Simulation summary

With r²SCAN, we obtain for ZnCuN (space group F-43m, No. 216) a density of 7.253 g/cm³, a mean distance to the nearest neighbour of 2.199 Å, a lattice constant a of 5.077 Å and a mean distance from the Cu site to its 4 nearest neighbours of 2.199 Å. Calculations on pyrite-type RhSe2 (space group Pa-3) with PBEsol yield a density of 8.058 g/cm³, a lattice constant a of 5.991 Å and a mean distance from the Rh site to its 6 nearest neighbours of 2.485 Å. When RhSe2 (Pa-3) is measured, the density is 8.03 g/cm³ (pyrite, powder, experimental density) and a = 6.002 Å (pyrite). Calculations on MoZr3N4 (space group P-6m2, No. 187) with PBEsol yield a density of 7.869 g/cm³, a mean distance to the nearest neighbour of 2.217 Å, a lattice constant a of 3.078 Å, a lattice constant c of 10.95 Å and a mean distance from the Zr site to its 6 nearest neighbours of 2.265 Å. With PBEsol, we obtain for cuprite (Cu2O) (-0.5% biaxial strain in the (001) plane) a density of 6.276 g/cm³, a mean distance to the nearest neighbour of 1.832 Å, a shortest distance from O to its first shell of neighbours of 1.832 Å, a longest distance from O to its first shell of neighbours of 1.832 Å and a strain normal to the (001) plane of 0.891 %. Measurements on unstrained Cu2O (Pn-3m) find a density of 6.14 g/cm³ (298 K). Calculations on CsCl-type YRh with PBEsol yield a density of 8.236 g/cm³, a mean distance to the nearest neighbour of 2.929 Å, a lattice constant a of 3.382 Å and a mean distance from the Y site to its 8 nearest neighbours of 2.929 Å. In the lab, it shows a = 3.407 Å (B2 (CsCl type), superlattice lines not detected). Calculations on simple cubic Bi (space group Pm-3m) with PBEsol yield a density of 10.38 g/cm³, a mean distance to the nearest neighbour of 3.221 Å, a lattice constant a of 3.221 Å and a shortest distance from Bi to another atom of 3.221 Å. In experiments on Bi (phase not stated), the density is 9.8 g/cm³ (solid phase). Calculations on GaCaSiH (space group P3m1, No. 156) with PBEsol yield a density of 3.496 g/cm³, a mean distance to the nearest neighbour of 2.066 Å, a lattice constant a of 4.056 Å, a lattice constant c of 4.631 Å and a mean distance from the Si site to its 3 nearest neighbours of 2.408 Å. In experiments on it, a = 4.091, c = 4.763 Å (diffraction). Calculations on PtCu3 (space group Pm-3m) (+1.2% uniaxial strain along [001]) with PBEsol yield a density of 12.95 g/cm³, a mean distance to the nearest neighbour of 2.581 Å, a shortest distance from Pt to its first shell of neighbours of 2.581 Å, a longest distance from Pt to its first shell of neighbours of 2.603 Å and a mean transverse strain of -0.487 %. With PBEsol, we obtain for TiNbCN (space group P3m1, No. 156) a density of 6.590 g/cm³, a mean distance to the nearest neighbour of 2.188 Å, a lattice constant a of 2.963 Å, a lattice constant c of 5.527 Å and a mean distance from the Ti site to its 6 nearest neighbours of 2.181 Å. Calculations on Sn2Cu3Pd3 (space group P-6m2, No. 187) with PBEsol yield a density of 10.42 g/cm³, a mean distance to the nearest neighbour of 2.684 Å, a lattice constant a of 5.618 Å, a lattice constant c of 4.358 Å and a mean distance from the Pd site to its 12 nearest neighbours of 2.753 Å. With PBEsol, we obtain for Ga2PN (space group P-4m2) a density of 4.981 g/cm³, a mean distance to the nearest neighbour of 2.099 Å, a mean distance from P to its 4 nearest neighbours of 2.283 Å and a mean distance from N to its 4 nearest neighbours of 2.038 Å. With PBEsol, we obtain for AlIr2Ta (space group P4/mmm, No. 123) a density of 16.98 g/cm³, a mean distance to the nearest neighbour of 2.636 Å, a lattice constant a of 2.882 Å, a lattice constant c of 6.974 Å and a mean distance from the Ir site to its 14 nearest neighbours of 2.856 Å. With PBEsol, we obtain for NbW7 (space group Im-3m) a density of 18.05 g/cm³, a mean distance to the nearest neighbour of 2.742 Å, a lattice constant a of 6.331 Å and a mean distance from the Nb site to its 8 nearest neighbours of 2.742 Å. With PBEsol, we obtain for In3Pt2 (space group P-3m1, No. 164) a density of 12.31 g/cm³, a mean distance to the nearest neighbour of 2.725 Å, a lattice constant a of 4.541 Å, a lattice constant c of 5.547 Å and a mean distance from the In site to its first shell of neighbours of 2.959 Å. Experiment gives In3Pt2 (P-3m1) a = 4.53, c = 5.51 Å (D5_13). Calculations on rock-salt MgS (space group Fm-3m) (+3% uniaxial strain along [001]) with PBEsol yield a density of 2.646 g/cm³, a mean distance to the nearest neighbour of 2.575 Å, a shortest distance from S to its first shell of neighbours of 2.575 Å, a longest distance from S to its first shell of neighbours of 2.668 Å and a mean transverse strain of -0.576 %. In experiments on unstrained MgS (Fm-3m), the density is 2.66 g/cm³ (calculated from X-ray cell). With PBEsol, we obtain for AlLiGe (space group I4_1md, No. 109) a density of 2.900 g/cm³, a mean distance to the nearest neighbour of 2.622 Å, a lattice constant a of 4.060 Å, a lattice constant c of 14.81 Å and a mean distance from the Li site to its 12 nearest neighbours of 3.150 Å. With PBEsol, we obtain for Rh3AgSc4 (space group Im-3m, No. 229) a density of 7.323 g/cm³, a mean distance to the nearest neighbour of 2.800 Å, a lattice constant a of 6.467 Å, a mean distance from Rh to its 8 nearest neighbours of 2.800 Å and a mean distance from Ag to its 8 nearest neighbours of 2.800 Å. With PBEsol, we obtain for AgCNi3 (space group Pm-3m) a density of 9.095 g/cm³, a mean distance to the nearest neighbour of 2.047 Å, a lattice constant a of 3.781 Å and a mean distance from the Ag site to its 12 nearest neighbours of 2.673 Å. With PBEsol, we obtain for AlRu2Ta (space group P4/mmm, No. 123) a density of 11.87 g/cm³, a mean distance to the nearest neighbour of 2.651 Å, a lattice constant a of 4.292 Å, a lattice constant c of 3.113 Å and a mean distance from the Ta site to its 8 nearest neighbours of 2.651 Å. With PBEsol, we obtain for Be2CaAs2 (space group P-3m1, No. 164) a density of 3.990 g/cm³, a mean distance to the nearest neighbour of 2.435 Å, a lattice constant a of 3.852 Å, a lattice constant c of 6.735 Å and a mean distance from the Be site to its 4 nearest neighbours of 2.318 Å. As measured, Be2CaAs2 (P-3m1) has a = 3.876 Å (Guinier powder X-ray diffraction). Calculations on β-CuPd (+1.2% biaxial strain in the (001) plane) with PBEsol yield a density of 10.81 g/cm³, a mean distance to the nearest neighbour of 2.570 Å, a shortest distance from Cu to its first shell of neighbours of 2.570 Å, a longest distance from Cu to its first shell of neighbours of 2.570 Å and a strain normal to the (001) plane of -1.913 %. With PBEsol, we obtain for CdBaF4 (space group P4/mmm, No. 123) a density of 5.648 g/cm³, a mean distance to the nearest neighbour of 2.436 Å, a mean distance from Cd to its 8 nearest neighbours of 2.405 Å and a mean distance from Ba to its 8 nearest neighbours of 2.595 Å. Calculations on half-Heusler CoTiSb (space group F-43m, No. 216) (+2.4% biaxial strain in the (001) plane) with PBEsol yield a density of 7.460 g/cm³, a mean distance to the nearest neighbour of 2.548 Å, a shortest distance from Co to its first shell of neighbours of 2.548 Å, a longest distance from Co to its first shell of neighbours of 2.548 Å and a strain normal to the (001) plane of -1.428 %. With PBEsol, we obtain for Al2InP3 (space group P3m1, No. 156) a density of 3.290 g/cm³, a mean distance to the nearest neighbour of 2.390 Å, a lattice constant a of 3.962 Å, a lattice constant c of 9.716 Å and a mean distance from the P site to its 4 nearest neighbours of 2.429 Å.